DFT results

1. matlockite-type LaOCl: PBE+D3 lattice constant a 4.100 Å, lattice constant c 6.882 Å; vs expt.: a = 4.109, c = 6.865 Å (PbFCl type)
2. YNiSb (F-43m, no. 216): vdW-DF2 volume 23.3 Å³ per atom; vs expt.: volume = 20.96 Å³/atom (diffraction)